Simulation summary

Compound & Space group & expt. & Functional & Remark & Calculated electronic band gap [eV] \\
\hline
orthorhombic Ho$_{2}$AgO$_{4}$ & Cmce & - & HSE06 & 4f levels left out & 1.40 \\
trigonal Pr$_{2}$Pd$_{12}$As$_{7}$ & P$\bar{3}$ & - & r2SCAN & 4f levels left out & 0.00 \\
zinc-blende GeSi & F-43m & Si0.5Ge0.5 (alloy, amorphous): optical gap = 1.45 eV (film, hydrogenated a-Si,Ge:H, about 50 at.% Ge, glow discharge, Tauc plot) & DD-RSH-CAM with spin-orbit coupling & - & 0.95 \\
HfS2 & P-3m1 & band gap = 2.0 eV (indirect) & DD-RSH-CAM with spin-orbit coupling & - & 2.32 \\
rhombohedral GaTe & R$\bar{3}$m & GaTe (C2/m): band gap = 1.66 eV (298 K) & G0W0 with spin-orbit coupling & - & 0.69 \\
α-Hg$_{2}$MoO$_{4}$ & - & - & HSE06 & - & 2.59 \\
triclinic Bi$_{3}$W$_{2}$SbO$_{12}$ & P1 & - & r2SCAN & - & 2.09 \\
CsSm2CuSe4 & Cmcm & - & r2SCAN+rVV10 & 4f levels left out & 0.99 \\
rhombohedral CdAl$_{4}$As$_{4}$Se & R3m & - & HSE06 & - & 2.22 \\
tetragonal CdIn$_{2}$GeP$_{4}$ & I$\bar{4}$2m & - & r2SCAN+rVV10 & - & 1.18 \\
rhombohedral ScIn$_{3}$S$_{6}$ & R3 & - & HSE06 & - & 2.36 \\
orthorhombic Ca$_{5}$Sn$_{2}$ & Cccm & - & r2SCAN & - & 0.00 \\
orthorhombic MgTeO$_{3}$ & Pbca & - & HSE06 & - & 4.97 \\
rhombohedral Al$_{6}$IrO$_{12}$ & R$\bar{3}$ & - & HSE06 & - & 1.71 \\
orthorhombic Gd$_{2}$HfO$_{5}$ & Cmcm & - & HSE06 & - & 5.43 \\
delafossite CuAlO2 & R-3m & - & HSE06 & - & 3.48 \\
trigonal Dy$_{2}$GeBr$_{2}$ & P$\bar{3}$m1 & - & HSE06 & 4f levels left out & 0.42 \\
CaAl2Si2-type BaCd2As2 & P-3m1 & band gap = 0.4 eV (CaAl2Si2-type trigonal, ceramic, four-probe electrical resistivity versus temperature) & evGW0 & - & 0.98 \\
berlinite (AlPO$_{4}$) & - & AlPO4 (phase not stated): optical gap = 8.1 eV & HSE06 & - & 7.73 \\
K3FeO3 & C2/m & - & HSE06 & - & 3.67 \\
orthorhombic ordered Mg$_{0.75}$Cd$_{0.25}$S & Pmn2$_{1}$ & - & HSE06 & - & 3.89 \\
orthorhombic Ca$_{3}$Ti$_{2}$O$_{7}$ & Cmc2$_{1}$ & band gap = 3.94 eV (single crystal, 300 K, optical absorption) & DD-r2SCANH & - & 4.71 \\
tetragonal ordered Mg$_{0.4}$Cd$_{0.2}$Zn$_{0.4}$S & I$\bar{4}$m2 & - & HSE06 & - & 3.38 \\
tetragonal Ba$_{2}$Ca$_{2}$P$_{2}$O & I4/mmm & - & HSE06 & - & 1.14 \\
monoclinic CsAsCl$_{4}$ & P2$_{1}$ & - & HSE06 & - & 3.83 \\
trigonal K$_{3}$Tl(TeO$_{3}$)$_{2}$ & P$\bar{3}$ & - & HSE06 & - & 3.78 \\
cubic K$_{3}$SbS$_{3}$ & P2$_{1}$3 & - & HSE06 & - & 3.55 \\
tetragonal ZrSiTe & P4/nmm & - & r2SCAN+D4 & - & 0.00 \\
AgCd2GaSe4 & Cm & AgCd2GaSe4 (phase not stated): band gap = 1.74 eV (77 K, approximate value) & HSE06 & - & 0.67 \\
Cu2Ga2Te3Se & C2 & - & HSE06 & - & 1.28 \\
α-CuVO3 & R-3 & - & DD-r2SCANH with spin-orbit coupling & - & 1.02 \\
tetragonal MgBeSn$_{2}$P$_{4}$ & I$\bar{4}$ & - & HSE06 & - & 1.88 \\